Computed values

Q: What does mBEEF give for wolframite indium orthotantalate (space group #13)?
A: The mean atomic volume is 12.2 A^3/atom.
In the lab, it shows a volume of 11.98 Å³/atom (diffraction).

Task: estimate the MACE-MPA-0 (machine-learned potential) result for Co4RuNiAl2 (space group #65).
Answer: bulk modulus B_0 167 GPa